DFT results

crystal & symmetry & system & functional & remark & electron effective mass m* [m₀] & measured \\
\hline
Rb2CsScF6 & I4/m & -2.4% biaxial strain in the (110) plane & DFT (LDA) & - & 0.49 & - \\
Ge3Si3N8 & P-6 & +3% biaxial strain in the (0001) plane & DFT-PBEsol & - & 0.34 & - \\
LaYLu2O6 & P-3m1 & - & DFT-PBEsol & - & 0.44 & - \\
hexagonal GaN & P6₃/mmc, No. 194 & - & rev-vdW-DF2 & - & 0.19 & GaN (P63mc): electron mass 0.22 m_e (300 K, experimental literature value) \\
monoclinic Ge₂ZrTiO₈ & P2, No. 3 & (001) biaxial strain, ε = -1.5% & DFT-r2SCAN & - & 1.60 & - \\
orthorhombic Mg₂CdWO₆ & Imm2, No. 44 & - & LAK & - & 0.51 & - \\
monoclinic CaCdI₄ & C2/m, No. 12 & - & PBE+D3(BJ) & - & 0.60 & - \\
orthorhombic GeSiO₄ & Cmmm, No. 65 & (001) biaxial strain, ε = +2% & DFT (LDA) & - & 0.34 & - \\
monoclinic Mg₂CdSn₅O₈ & Pm, No. 6 & - & rev-vdW-DF2 & doubtful: the gap is so narrow that the bands may be inverted & 0.53 & - \\
tetragonal Pb₂WTeO₈ & I4̄, No. 82 & - & DFT-PBE & - & 1.42 & - \\
trigonal W₂Mo₂Se₇Te & P3m1, No. 156 & (0001) biaxial strain, ε = -1.5% & GFN1-xTB (tight binding) & - & 0.73 & - \\
monoclinic Sc₂GaAlO₆ & Cm, No. 8 & - & mBJ & doubtful & 1.19 & - \\
monoclinic Cd₅S₄Se & Cm, No. 8 & (010) biaxial strain, ε = +2% & DFT-r2SCAN & - & 0.13 & - \\
AlSe & - & two-dimensional structure, uniaxially strained by +1.5% along a shortest lattice vector & DFT (LDA) & - & 0.34 & - \\
In4Cl3Br & P4/mmm & - & DFT (LDA) & doubtful & 0.13 & - \\
monoclinic Ge₃SnO₈ & P2/m, No. 10 & - & DFT-r2SCAN & - & 0.24 & - \\
hexagonal Cs₃AgO & P6₃/mmc, No. 194 & (101̄0) biaxial strain, ε = -3% & DFT-PBEsol & doubtful & 0.51 & - \\
rhombohedral RuFe₃C₄ & R3, No. 146 & -2.25% biaxial strain parallel to (112̄0), zero out-of-plane strain & AM05 & doubtful: the gap is so narrow that the bands may be inverted & 1.40 & - \\
orthorhombic HfTi₃O₈ & Immm, No. 71 & (001) biaxial strain, ε = +1.5% & GLLB-SC & doubtful & 1.39 & - \\
tetragonal NaCa₂Nb₃O₁₀ & P4/mmm, No. 123 & - & DFT-PBE & - & 0.47 & - \\
orthorhombic HfZrSi₂O₈ & Pmm2, No. 25 & - & PBE+D3(BJ) & - & 0.40 & - \\
W2S3Se & Cm & at 4 GPa & PBE+D3(BJ) & doubtful & 0.45 & - \\
Pb3SnHf2O9 & P4/mmm & - & DFT-PBEsol & doubtful & 0.27 & - \\
monoclinic AgCrO₂ & P2/m, No. 10 & - & RPBE & doubtful & 0.85 & - \\
rhombohedral SbBiSe₂Te & R3m, No. 160 & - & SCAN & doubtful: the gap is so narrow that the bands may be inverted & 0.13 & - \\
hexagonal GaI₃O₉ & P6₃, No. 173 & (0001) biaxial strain, ε = +3.6% & DFT-PBE & - & 1.07 & - \\
hexagonal Sc₂LuAlO₆ & P6̄m2, No. 187 & pressure: 3 GPa & DFT-r2SCAN & - & 0.59 & - \\
tetragonal Ba₂ZrPbO₆ & P4/mmm, No. 123 & - & GLLB-SC & - & 0.27 & - \\
hexagonal Sc₅AlN₆ & P6̄m2, No. 187 & - & revPBE & - & 0.46 & - \\
In₂Te₃ & - & two-dimensional structure, at the lattice parameters of Sb₂Te₃ & DFT-PBE & - & 0.17 & - \\
rhombohedral SnSi₇C₈ & R3m, No. 160 & - & DFT-PBEsol & - & 0.46 & - \\
monoclinic CuInBr₄ & C2/m, No. 12 & pressure: 2 GPa & GLLB-SC & doubtful & 0.71 & - \\